First-principles data

Q: What does DFT (r2SCAN) give for Sc4SbAsS2 (R-3m, No. 166) ((1+1) SL)?
A: The volumetric mass density is 4.530 g/cm3, the average nearest-neighbor distance is 2.691 Å, the lattice parameter along the a axis is 3.835 Å, the c is 38.05 Å, the average distance from Sb to its 6 nearest neighbors is 2.880 Å and the average distance from As to its 6 nearest neighbors is 2.691 Å.

Task: estimate the SevenNet-l3i5 (machine-learned potential) result for CaAuZn (Pnma).
Answer: ΔEf -0.63 eV per atom

Q: What does SCAN give for PbAlAg2La (I4mm, No. 107) ((1+1) SL) (remark: doubtful: it includes the strain energy of another functional's geometry)?
A: The ΔEf is -0.44 eV per atom.

Task: estimate the rSCAN result for CaF2-type NiSi2.
Answer: mean atomic volume 13.0 Å3/atom
In experiments on it, the volume is 13.17 Å³/atom (diffraction).

Q: What does optB86b-vdW give for TaNbS4 (P3m1) (2 + 2 superlattice)?
A: The density of states within about 0.4 eV of the Fermi energy is 0.559 states/eV per atom.

Q: What does DFT (r2SCAN) give for La4Pd4CuAg (Pmma) (2 + 2 superlattice)?
A: The volumetric mass density is 7.998 g/cm3, the average nearest-neighbor distance is 2.813 Å, the lattice parameter along the a axis is 14.68 Å, the b-axis length is 3.921 Å, the c is 8.315 Å and the average distance from Ag to its 2 nearest neighbors is 2.801 Å.

Q: What does hybrid DFT (HSE06) give for Cu2C2N2SeS (Pc) (2 + 2 superlattice)?
A: The computed band gap is 3.29 eV.

Q: What does MACE-MPA-0 (machine-learned potential) give for CoMnW4Ti2 (P21/m, No. 11) ((2+2) SL)?
A: The shear modulus (VRH average) is 72.92 GPa, the polycrystalline Young's modulus (Hill) is 197.9 GPa, the ν (Hill average) is 0.357, the longitudinal acoustic velocity (polycrystalline average) is 4.991 km/s, the vt (polycrystal) is 2.352 km/s and the elastic-constant Debye temperature TD is 320.4 K.